Computed values

[MACE-MPA-0 (machine-learned potential)] CrMo5 in No. 12: bulk modulus B = 294 GPa
[r²SCAN] As3Ga4Na4P in No. 1: formation energy from the elements = -0.51 eV atom⁻¹
[PBEsol+DMFT] CrFeTa2 in No. 123: largest lasting magnetic moment of any d shell in the paramagnetic regime = 0.367 Bohr magnetons, largest equal-time local magnetic moment of any d shell = 1.821 Bohr magnetons, effective mass enhancement = 1.400
[PBEsol] Co2RhTi in No. 123: elastic tensor component C13 = 192.1 GPa, elastic tensor component C33 = 343.6 GPa, elastic tensor component C44 = 176.6 GPa, isotropic Poisson ratio (VRH) = 0.284, aggregate compressional wave velocity V_P = 6.620 km s⁻¹, transverse sound velocity v_t of the polycrystalline aggregate = 3.634 km s⁻¹
[MACE-MPA-0 (machine-learned potential)] SbSrZr in No. 139, +1.2% biaxial strain in the (001) plane: strain energy E_s = 2.423 meV per atom, average in-plane stress (tensile positive) = 1.084 GPa
[PBEsol] dhcp cobalt in No. 194, no spin: V/N = 9.8 Å^3/atom; vs experiment: Co (Fm-3m): volume = 11.13 Å³/atom (291 K, diffraction)
[PBEsol] HfZrO4 (HZO) in No. 88: formation energy from the elements = -3.59 eV atom⁻¹
[r²SCAN] CdPb4S3Se2 in No. 139: formation energy from the elements = -0.65 eV atom⁻¹
[MACE-MPA-0 (machine-learned potential)] AlCoRhZn in No. 216: aggregate compressional wave velocity V_P = 5.925 km s⁻¹, transverse sound velocity v_t of the polycrystalline aggregate = 3.193 km s⁻¹, Debye temperature (elastic) = 452.9 K
[r²SCAN] CdHf2Mo in No. 123, on the lattice of Hf2MoIn: elastic tensor component C13 = 89.08 GPa, elastic tensor component C33 = 147.9 GPa, elastic tensor component C44 = 46.02 GPa, isotropic Poisson ratio (VRH) = 0.322, aggregate compressional wave velocity V_P = 3.970 km s⁻¹, transverse sound velocity v_t of the polycrystalline aggregate = 2.034 km s⁻¹
[HSE06] Al5As3PSb in No. 21, C2 order with 40% unlike pairs: mass density = 3.607 g/cc, avg. NN distance r_NN = 2.464 Å, cell parameter a = 5.738 Å, unit-cell edge length b = 28.67 Å, unit cell dimension c = 5.737 Å
[PET-OMat-S (machine-learned potential)] Cu2GaLa in No. 166: VRH shear modulus G = 31.67 GPa, Young's modulus E in the Hill approximation = 83.12 GPa, relative total energy (P63/mmc phase taken as zero) = 4.15 meV per atom, isotropic Poisson ratio (VRH) = 0.312, aggregate compressional wave velocity V_P = 4.045 km s⁻¹, transverse sound velocity v_t of the polycrystalline aggregate = 2.114 km s⁻¹
[LDA] O6V2Zr in No. 8, spins parallel: highest spin moment of any atom = 1.067 Bohr magnetons
[PET-OMAD-S (machine-learned potential)] HfTa4W5 in No. 123: bulk modulus B = 212 GPa
[PBEsol] CMoN2Ti4 in No. 187: electronic density of states near the Fermi level (within about 0.2 eV) = 0.555 states/eV per atom
[RPA@r2SCAN] 1T-palladium diselenide in No. 164: formation energy from the elements = -0.28 eV atom⁻¹
[HSE06+BSE] SeO2 (selenium dioxide) in No. 19, at 1 GPa: ground-state direct-exciton binding energy = 0.995 eV, lowest bright exciton energy = 4.058 eV, n(589 nm) with excitonic effects = 2.218; vs experiment: SeO2 (P42/mbc) at ambient pressure: refractive index = 1.76 (at 589 nm)
[GFN1-xTB (tight binding)] Nb2S6W in No. 187 (remark: doubtful: it relaxed to a cell whose proportions differ from the given one's by over 8%): electronic density of states near the Fermi level (within about 0.2 eV) = 0.564 states/eV per atom, VRH shear modulus G = 20.73 GPa, Young's modulus E in the Hill approximation = 55.95 GPa, elastic tensor component C11 = 132.5 GPa, elastic tensor component C12 = 32.35 GPa, elastic tensor component C13 = 27.25 GPa
[r²SCAN] rock-salt TaC in Fm-3m, -2.4% biaxial strain in the (111) plane: electronic density of states near the Fermi level (within about 0.2 eV) = 0.286 states/eV per atom, mean carrier speed at the Fermi energy = 10.31 10⁵ m/s, strain energy E_s = 28.26 meV per atom, average in-plane stress (tensile positive) = -17.52 GPa
[HLE17] Sr2Ca2AsBiO in I4mm: median optical transition energy = 4.041 eV
[LDA] fcc nickel, +0.5% biaxial strain in the (110) plane: electronic density of states near the Fermi level (within about 0.2 eV) = 1.663 states/eV per atom, mean carrier speed at the Fermi energy = 2.853 10⁵ m/s, spin polarisation near the Fermi level = -78.63 %, highest spin moment of any atom = 0.601 Bohr magnetons, E_MAE (easy axis > 0) = 0.009 meV per atom, magnetocrystalline anisotropy energy density (positive for an easy axis) = 0.143 MJ/m³; vs experiment: unstrained Ni (Fm-3m): ordered moment = 0.6 μB (for Ni, reduced to saturation at 0 K); unstrained Ni (cubic, Fm-3m): magnetic anisotropy constant = -0.0045 MJ/m³
[SCAN] O6TeW in No. 147: median optical transition energy = 5.142 eV
[SCAN+rVV10] BaLu2O6Sr2 in No. 139, on the lattice of BaSr2Sc2O6: m_e* = 1.02 m_0
[r²SCAN] Li2HgSnS2Te2 in Fmm2: mass density = 4.920 g/cc, avg. NN distance r_NN = 2.543 Å, cell parameter a = 8.371 Å, unit-cell edge length b = 8.816 Å, ⟨d⟩ from the Li site to its 4 NNs = 2.596 Å
[r2SCAN+D3(BJ)] C8H7BrO2 in P-1, at 6 GPa: m_e* = 4.00 m_0
[optB88-vdW] AsBi3Ga4 in No. 160 (remark: doubtful: it includes the strain energy of another functional's geometry): formation energy from the elements = -0.03 eV atom⁻¹
[TASK] Al5AsP2Sb2 in No. 44, at 6 GPa: m_e* = 0.49 m_0
[PET-OMat-S (machine-learned potential)] Hf2InN in R-3m: formation energy from the elements = -1.03 eV atom⁻¹
[PET-OMat-S (machine-learned potential)] Mo2Ta3W6 in No. 12: formation energy from the elements = -0.08 eV atom⁻¹
[HSE06] Al7Cu6Ni in No. 10: formation energy from the elements = -0.26 eV atom⁻¹
[LDA] Ag2HgSiSe3Te in Cm, -0.75% biaxial strain in the (010) plane: electronic density of states near the Fermi level (within about 0.2 eV) = 0.054 states/eV per atom
[r²SCAN] AuBaMg in No. 189, +1.5% uniaxial strain along [11-20]: cell parameter a = 8.245 Å, unit cell dimension c = 4.434 Å, mass density = 6.740 g/cc, avg. NN distance r_NN = 3.050 Å, shortest bond length from Mg to its first coordination sphere = 2.828 Å, maximum distance from Mg to its first-shell neighbors = 3.658 Å